First-principles data

## Li2MgIn (Fm-3m)
DFT-PBEsol results
DOS within ~0.4 eV of E_F: 0.294 states/eV per atom

## MnS₂O₆F₂ (#147), 2D slab, 3 layers
LDA+U results
conduction band minimum below the vacuum level: 2.6 eV

## ZnGeSbP (I212121)
DFT-r2SCAN results
heat of formation: -0.1 eV atom⁻¹

## ordered InP₀.₅Sb₀.₅ (#6), neutral P vacancy defect (site 1 of 3), 24-atom cell
DFT-PBEsol results
remark: doubtful
total magnetization of the cell: 0.251 μ_B
largest local spin magnetic moment μ_spin: 0.019 μ_B

## SnAuCu(1 1 0) surface (#216), 10.7 Å film
r2SCAN+SOC results
surface energy per unit area: 0.9 J/m^2

## Bi₆Ca₈Sr(0001) surface (#148), 14.5 Å film
DFT-r2SCAN results
conduction band minimum below the vacuum level: 2.1 eV

## VCrPd14 (P4/mmm), neutral Pd vacancy (site 2 of 5), 32-atom cell
DFT-r2SCAN results
remark: doubtful
total magnetization of the cell: 6.776 μ_B

## Pd₄Pt₄Fe(1 1 0) surface (#139), 11.6 Å film
MACE-MPA-0 (machine-learned potential) results
surface energy per unit area: 1.7 J/m^2

## CeKSiS₄ (#11)
DFT-PBEsol results
a: 6.420 angstrom
unit-cell parameter b: 6.463 angstrom
c-axis lattice parameter: 8.693 angstrom
lattice angle β of the conventional cell: 107.5 degrees
experiment: a = 6.492, b = 6.562, c = 8.64 Å (diffraction, on the paper's own axes)

## AlCo₂Ge₂ (#164), neutral Co vacancy defect, 30-atom cell, from the pure elements
BEEF-vdW results
remark: doubtful: it includes the strain energy of another functional's geometry
formation energy E_f: 0.7 eV

## Nb₂PtSe₆ (#12), neutral interstitial O, 27-atom cell, from the pure elements
SevenNet-l3i5 (machine-learned potential) results
remark: doubtful: it includes the strain energy of another functional's geometry
formation energy E_f: 0.1 eV

## Sn₂CuSr(0 0 1) surface (#63), 6.8 Å film
DFT-PBEsol results
remark: doubtful
DOS within ~0.2 eV of E_F: 0.618 states/eV per atom

## ZrTiGe (I4/mmm)
BLYP results
DOS within ~0.2 eV of E_F: 0.995 states/eV per atom

## Mg4In3 (P63/m), (0001) surface, 7.9 Å film
DFT-PBEsol results
remark: doubtful
DOS within ~0.2 eV of E_F: 0.389 states/eV per atom

## B1 KH, neutral H vacancy defect, 32-atom cell
DFT-r2SCAN results
computed largest energy gap near the Fermi level: 2.459 eV
computed gap between the highest occupied and lowest unoccupied levels: 0.928 eV

## YSi2 (P6/mmm), (10-11) surface, 10.4 Å film
DFT-PBEsol results
workfunction: 4.0 eV
experiment: YSi2 (phase not stated): work function = 3.26 eV